Calculated properties

crystal	symmetry	case	observed	theory	remark	result
orthorhombic Sc₇MoN₈	Fmmm	near configuration	-	BEEF-vdW	doubtful: it includes the strain energy of another functional's geometry	pairwise interaction energy ΔE_int (positive = repulsive) -0.507 eV
tetragonal MgY₂AlN	P4/mmm	-	-	r²SCAN	-	N(E) within ~0.4 eV of EF 0.178 states/eV per atom
CaCu2In	Pmma	neutral In vacancy, 32-atom cell	-	GGA-PBEsol	-	N(E) within ~0.4 eV of EF 0.444 states/eV per atom
tetragonal RuRh₈ (100)	I4/mmm	4.0-Å-thick slab	-	HSE	-	N(E) within ~0.2 eV of EF 0.682 states/eV per atom
D019 WIr₃	-	Lu_W center, 1-in-6 replacement	-	HISS	-	N(E) within ~0.4 eV of EF 0.323 states/eV per atom
BaCaZn	P4/mmm	(110) surface, 5.5 Å film	-	SOGGA	-	WF 2.56 eV
tetragonal Sr₅Ge₃	I4/mcm	-	-	r²SCAN	doubtful: the average over energy may be far from the value at the Fermi level itself, and can even change the other way	N(E) within ~0.4 eV of EF 0.462 states/eV per atom
tetragonal BaPdSi₃	I4mm	Bi_Si center (5-fold site), 1-in-15 replacement	-	r2SCAN+SOC	-	N(E) within ~0.4 eV of EF 0.320 states/eV per atom
C40 TiSi₂	P6₂22	-	TiSi2 (Fddd): density 4.07 g/cm³; TiSi2 (P6422): a = 4.71, c = 6.53 Å (film, convergent-beam electron diffraction with pattern matching)	r²SCAN	-	unit cell dimension a 4.705 angstrom; c 6.562 angstrom; mass density 4.120 g/cm³; average nearest-neighbor distance ⟨dNN⟩ 2.564 angstrom; mean interatomic distance between silicon and its 10 nearest neighbouring atoms 2.658 angstrom
CoPt6Ni5	P4/mmm	-	-	optPBE-vdW	-	N(E) within ~0.4 eV of EF 1.458 states/eV per atom; degree of spin polarisation around EF -39.64 %; largest atomic spin magnetic moment 1.923 μB
monoclinic HfZrGe₂O₈	Pm	Hᵢ⁰ center, 24 atoms per supercell, pure elements as reference	-	r²SCAN	-	formation enthalpy 1.46 eV
hexagonal CrRh₂ (0001)	P6₃/mmc	6.4-Å-thick slab	-	PET-OMat-S (machine-learned potential)	-	γ_surf 1.58 J m-2
monoclinic Ta₂Mn₂NbNi	C2/m	-	-	HSE12	-	atomic volume 14.1 Å³/atom
hexagonal KZnP (112̄0)	P6₃/mmc	10.1-Å-thick slab	-	GGA-PBEsol	-	electron affinity (EA) 2.69 eV
TaCoTe5	Cmcm	sheet, 1 layer	-	MS-B86bl	-	WF 4.80 eV
La2Y2O	P4/mmm	neutral Y interstitial, 30-atom cell	-	HSE	-	N(E) within ~0.4 eV of EF 0.752 states/eV per atom
CaLaSi₂	-	slab model of the (001) surface, thickness ≈ 13 Å, indices referred to the ordered cell, Sn substituted for the outermost Si	-	WC	-	N(E) within ~0.2 eV of EF 0.499 states/eV per atom
trigonal Ta₂NbWS₈	P3m1	Sc_Ta center (site 2 of 2), 1-in-6 replacement	-	HSE	doubtful: it includes the strain energy of another functional's geometry	substitution energy E_sub -0.25 eV
rhombohedral NiCuAl₂ (112̄0)	R3m	4.1-Å-thick slab	-	HSE	doubtful: it includes the strain energy of another functional's geometry	γ_surf 1.36 J m-2
rhombohedral Ti₃NbC₂N₂ (112̄0)	R3m	4.6-Å-thick slab	-	HSE	-	calculated energy gap 0.00 eV
trigonal Pt₄Ag₂Se₃S₃	P3m1	-	-	TPSS	doubtful: it includes the strain energy of another functional's geometry	mixing energy relative to Pt₂AgSe₃ and Pt₂AgS₃ in the P3̄m1 structure 7.418 meV atom⁻¹
K3Cu2F7	I4/mmm	neutral F vacancy (site 3 of 3), 24-atom cell, from the pure elements	-	r²SCAN	-	formation enthalpy 3.56 eV
tetragonal LaInOSe₂ (100)	P4/nmm	4.1-Å-thick slab	-	HSE	-	electron affinity (EA) 3.15 eV
trigonal ZrNb₂Si₂C₅	P3m1	B_C center (next to 4 Nb), 1-in-20 replacement	-	HSE	-	N(E) within ~0.4 eV of EF 0.186 states/eV per atom